Calculated properties

DFT (PBEsol) run on B2 RhAl [Pm-3m] finished: bulk modulus = 213 GPa
DFT (PBEsol) run on tetragonal Ce2RuFeSi2 [P-4m2] finished: formation energy = -0.66 eV/atom
MACE-MPA-0 (machine-learned potential) run on monoclinic Pb4SSe2Te [Cm], +0.75% (100) biaxial strain finished: volume = 31.0 Å³/atom
DFT (LDA) run on rhombohedral Li2TaNbO6 [R3] finished: volume = 10.2 Å³/atom
rev-vdW-DF2 run on tetragonal Fe2ZrSi2 [I4/mmm], -1.2% (001) biaxial strain finished: density of states within about 0.2 eV of the Fermi level = 0.824 states/eV per atom, mean in-plane stress, positive in tension = -3.199 GPa
SevenNet-0 (machine-learned potential) run on trigonal PbSi7C8 [P3m1] (remark: without LO-TO splitting) finished: highest zone-center phonon frequency = 841 cm-1
DFT (PBEsol) run on trigonal titanium dioxide [P3221] finished: theoretical smallest direct gap = 3.431 eV; vs observed: TiO2 (anatase, I41/amd): smallest direct gap = 3.98 eV (experiment quoted from earlier work)
DFT (LDA) run on Mo2SSe3, sheet, -1.6% biaxial strain in its plane (remark: doubtful) finished: electron affinity = 4.29 eV
DFT (PBEsol) run on GaBAsSb [R3m] (remark: without LO-TO splitting) finished: highest zone-center phonon frequency = 718 cm-1
GW (G0W0 from PBE) run on orthorhombic Ca3PSb [Pmm2], -0.75% (010) biaxial strain finished: theoretical band gap = 1.01 eV
DFT (PBEsol) run on tetragonal HfNbCN [P4/mmm] finished: density of states within about 0.2 eV of the Fermi level = 0.349 states/eV per atom, mean Fermi velocity = 8.012 10⁵ m/s, shear modulus (Hill average) = 192.9 GPa, Young's modulus (Hill average) = 476.9 GPa, elastic constant C11 = 569.8 GPa, elastic constant C12 = 248.7 GPa
DFT (PBE) run on trigonal Ti2YScO6 [P3m1], under an applied pressure of 1.5 GPa finished: density of states within about 0.2 eV of the Fermi level = 0.409 states/eV per atom, spin polarisation near the Fermi level = 93.92 %, largest spin moment on one atom = 0.908 μB
GFN1-xTB (tight binding) run on rhombohedral In4P2AsSb [R3m] finished: volume = 28.6 Å³/atom
PBE+D3(BJ) run on beta-cesium chloride finished: volume = 42.4 Å³/atom; vs observed: volume = 43.24 Å³/atom (diffraction)
DFT (r2SCAN) run on orthorhombic HfNbTi2Si4 [Pmmm], under an applied pressure of 2.5 GPa finished: lattice constant a = 3.630 Å, lattice constant b = 4.455 Å, lattice constant c = 7.553 Å, density = 6.518 g/cm³, mean distance to the nearest neighbour = 2.593 Å
PBE+D3(BJ) run on monoclinic VSn3S6Se2 [P2/m] finished: formation energy = -0.52 eV/atom